Mg2Zn3O5 (#119), +1.5% axial strain in the [001] direction by DFT-PBEsol (remark: doubtful: the differences between the cells may be largely numerical noise or rounding) → hole conductivity effective mass (directional harmonic mean) 0.867 m0
hcp Ir (P63/mmc) by DFT-r2SCAN (remark: without LO-TO splitting) → highest phonon wavenumber at q = 0 (without LO–TO splitting) 199 cm⁻¹
wurtzite mercuric selenide by r²SCAN+D4 (remark: doubtful: it includes the strain energy of another functional's geometry) → E_form -0.22 eV/atom [experiment: HgSe (F-43m): formation enthalpy = -10.4 kcal/mol (298 K)]
PbRu2SnO6 (#123) by DFT-r2SCAN (remark: doubtful) → E_form -1.01 eV/atom
W3Mo5 (C2) by EAM (force field) → Hill-averaged shear modulus GH 137.0 GPa, isotropic Young's modulus in the Voigt–Reuss–Hill (VRH) scheme 354.3 GPa, Poisson's ratio (Hill) 0.293, longitudinal sound velocity vl (polycrystalline) 5.872 km/s, isotropic aggregate VS 3.177 km/s, Debye temperature from elastic constants 420.9 K
B4 magnesia by GW (G0W0 from PBE) → calculated min. direct gap 5.639 eV [experiment: MgO (Fm-3m): band gap = 7.67 eV (ground-state structure, not zinc-blende)]
TaNbN2 (#25), +2% equibiaxial strain in (001) by DFT-PBEsol → average volume per atom 11.0 Å^3/atom
Al9PtNi2 (#123) by PET-OMat-S (machine-learned potential) → average volume per atom 14.3 Å^3/atom
NbMo3N4 (#187), -0.5% equibiaxial strain in (0001) by PET-OMat-S (machine-learned potential) → average volume per atom 10.2 Å^3/atom
titania(B) (#12), +1.2% axial strain in the [001] direction by CHGNet 0.3.0 (machine-learned potential) → average volume per atom 12.3 Å^3/atom [experiment: unstrained TiO2 (P42/mnm): volume = 10.41 Å³/atom (diffraction)]
Fe2Co3Ni3 (Pmc21) by DFT-PBEsol → average volume per atom 10.5 Å^3/atom
rubidium fluoride (#225), +2% axial strain in the [110] direction by DFT-HSE06 → calculated min. direct gap 8.257 eV [experiment: unstrained RbF (NaCl structure, Fm-3m): band gap = 10.3 eV]
RuCo3Si4 (#146) by revPBE → net magnetization 0.11 μB per atom
ScAsSe2Te, sheet, on the lattice of ScSbSe2Te by PET-OMAD-S (machine-learned potential) → lowest zone-center optical phonon frequency (negative if imaginary) 33.00 cm⁻¹
copper scandium oxide (#160) by DFT (LDA) → average volume per atom 11.9 Å^3/atom [experiment: CuScO2 (P63/mmc): volume = 12.77 Å³/atom (100 K, diffraction)]
Na2MgZnAs2 (#115), +2% equibiaxial strain in (001) by PET-MAD-S 1.6 (machine-learned potential) (remark: without LO-TO splitting) → highest phonon wavenumber at q = 0 (without LO–TO splitting) 305 cm⁻¹
K6ZnS4 (P63mc) by PET-OMat-S (machine-learned potential) → average volume per atom 29.7 Å^3/atom
Al13Os4 (#12) by DFT-PBE → calculated band gap Eg 0.00 eV [experiment: band gap = 0 eV (a metal, no gap)]
LaScGe (I4/mmm) by LDA+SOC (remark: doubtful: it includes the strain energy of another functional's geometry) → E_form -0.74 eV/atom
Na3As-type rubidium antimonide, -3% axial strain in the [1-100] direction by PBE0@PBE → calculated band gap Eg 1.26 eV [experiment: Rb3Sb (cubic): band gap = 1.0 eV (p-type photocathode)]
rhombohedral caesium germanium bromide, applied [0001]–[11-20] shear of +0.75% by HSE06@PBE → calculated band gap Eg 0.96 eV
IrPt2CuAl2 (#115) by MACE-MPA-0 (machine-learned potential) (remark: without LO-TO splitting) → highest phonon wavenumber at q = 0 (without LO–TO splitting) 303 cm⁻¹
PHF2 (P212121), at 1.5 GPa by r²SCAN+D3(BJ) → longest center-to-vertex distance in the H coordination polyhedron 1.403 Å, volume change -8.264 %
ZnCo3C (#221) by DFT-PBE → average volume per atom 10.3 Å^3/atom